compound & space group & system & theory & remark & volume [Å^3/atom] & observed \\
\hline
ordered Hf0.75Ti0.25O2 & #123 & - & PBE & - & 10.7 & - \\
Ga2InAs2Sb & #156 & - & PBE+D3(BJ) & - & 27.4 & - \\
PtWSe4 & #10 & under an applied pressure of 0.5 GPa & rVV10 & - & 22.3 & - \\
ordered CsBr0.5I0.5 & #123 & - & PET-MAD-S 1.6+D3(BJ) (machine-learned potential) & - & 43.2 & - \\
6H-SiC & P63mc & started as P63mc (form 2) & rSCAN & - & 10.3 & volume 10.36 Å³/atom (6-layer polytype, diffraction) \\
zinc tin trioxide & #155 & under biaxial strain of -2% in the (0001) plane & MACE-MPA-0 (machine-learned potential) & - & 11.6 & - \\
trigonal tellurium & #152 & under biaxial strain of +2% in the (0001) plane & PBE & - & 36.0 & unstrained Te (P3221): volume 33.77 Å³/atom (diffraction) \\
BiFePb2O6 & #225 & under an applied pressure of 5 GPa & MACE-MPA-0 (machine-learned potential) & not the ground state & 13.7 & - \\
high-temperature tetragonal lanthanum copper oxide & - & - & PET-MAD-S 1.6 (machine-learned potential) & - & 13.3 & La2CuO4 (Cmce): volume 13.58 Å³/atom (diffraction) \\
Ba2ZrHfO6 & Fm-3m & - & PBEsol & - & 14.5 & - \\
2H-NbSe2 & P63/mmc & +0.5% biaxial strain in the (0001) plane & r²SCAN+D3(BJ) & - & 21.8 & unstrained NbSe2 (P63/mmc): volume 21.44 Å³/atom (diffraction) \\
Cu3Mn & Pmmm & - & PBEsol & - & 11.8 & - \\
lithium hexafluorostannate & #162 & uniaxial strain ε = +0.5% along [11-20] & r2SCAN & - & 10.7 & - \\
SnCaCs2Br6 & #123 & - & SevenNet-l3i5 (machine-learned potential) & - & 39.9 & - \\
IrSi2 & #225 & uniaxial strain ε = +1.2% along [001] & PET-OMAD-S (machine-learned potential) & - & 15.2 & - \\
TiHfScNaO6 & #216 & - & MACE-MPA-0 (machine-learned potential) & - & 12.4 & - \\